Simulation summary

hexagonal Cu3Sn (P63/mmc), (11-20) biaxial strain, ε = -1.5%; r²SCAN; volume 14 Å³/atom; vs lab value: unstrained Cu3Sn (Cmcm): volume = 14.29 Å³/atom (293 K, diffraction)